Within PBE, SnSTe in #216 is found to have a volume per atom of 29.7 Å³ per atom.
RbKS₃ in #36 was studied in PBEsol, where its hole eff. mass (directional harmonic avg.) equals 2.518 mₑ, its polycrystalline shear modulus in the Voigt-Reuss-Hill approximation equals 9.98 GPa, its Young's modulus E in the Hill approximation equals 25.18 GPa, its Hill-averaged Poisson ratio equals 0.261, its polycrystalline P-wave velocity equals 3.407 km s⁻¹ and its polycrystalline shear wave velocity equals 1.937 km s⁻¹.
TiSnS₄ in #10 was studied in PET-MAD-S 1.6 (machine-learned potential) (remark: doubtful: it includes the strain energy of another functional's geometry), where its E_f equals -0.98 eV/atom.
Within PW91, a (111) thin film of iron (Fe) (~8 Å thick, outermost Fe replaced by Mn) is found to have a near-Fermi-level density of states (DOS, window half-width ≈ 0.2 eV) of 1.384 states/eV per atom, a spin polarization around the Fermi energy of -11.45 % and a highest spin magnetic moment among all atomic sites of 3.755 Bohr magnetons.
Within PBEsol, α-quartz silica(0001) surface in #152 (film thickness 9.1 Å) is found to have a mean nearest-neighbor separation of 1.595 Å, a separation of the film's two opposite outermost atomic planes of 8.160 Å and a minimum distance between any two atoms of 1.525 Å.
In experiments on GaSe (P-6m2), the volume is 24.14 Å³/atom (diffraction). gallium selenide (GaSe) in #187 was studied in PBE+D3(BJ), where its volume per atom equals 24.4 Å³ per atom.
A (110) thin film of indium arsenide (InAs) (~9 Å thick, outermost As replaced by N) was studied in HSE06@PBE, where its ionization potential equals 5.23 eV.
Within PET-MAD-S 1.6 (machine-learned potential), the Sc(Mo) defect (site 2 of 2) in NbWMo₂S₈ in #156 (substituted fraction x = 1/6) (remark: doubtful: it includes the strain energy of another functional's geometry) is found to have an energy of substitution of -0.59 eV.
SrZn₂Si₂ in #44 was studied in PBE (remark: without LO-TO splitting), where its ω_max(Γ) equals 320 cm^-1.
A sheet of CdNiCl4 in C2/m (2 layers) was studied in HSEsol, where its E_vac − E_CBM equals 4.38 eV.
Within RPBE, Ga₂NAs(112̄0) surface in #156 (film thickness 7.3 Å) (remark: doubtful: it includes the strain energy of another functional's geometry) is found to have an E_surf of -0.05 J/m².
The (11-20) surface of LaY2LuO6 in P3m1 (3.7 Å film) was studied in PBEsol, where its ionization potential equals 4.54 eV.
LaScAl₂O₆(100) surface in #44 (film thickness 5.3 Å) was studied in PBEsol (remark: doubtful: the cells may differ in a second way, such as a distortion that only some of them made, so their differences needn't come from the stated change), where its E_vac − E_CBM equals 1.84 eV.
Within PET-OMAD-S (machine-learned potential), the Va(Al)⁰ defect (site 3 of 3) in GaAl₂P₃ in #21 (24-site supercell, all Δμ = 0 relative to the elemental phases) is found to have a formation energy E_f of 4.76 eV.
As measured, CrB2 (P6/mmm) has a work function of 3.2 eV (298 K). AlB2-type chromium diboride(112̄0) surface (film thickness 7.4 Å) was studied in LDA, where its work function φ equals 5.81 eV.
The Fe(Mo) defect (next to 4 S and 2 Se) in Mo₂S₃Se in #2 (substituted fraction x = 1/8) was studied in MS2 (remark: doubtful: it includes the strain energy of another functional's geometry), where its energy of substitution equals 2.81 eV.